Calculated properties

PBEsol+D3 gives C2H4N4 (Cc, No. 9) a V/N of 9.1 Å3/atom. Experimentally, it has a volume of 10.35 Å³/atom (296 K, diffraction). WC predicts that C7Si4Ti3 (R3m, No. 160) (under biaxial strain of +2.4% in the (0001) plane) (remark: doubtful) has an electron effective mass of 0.83 mₑ.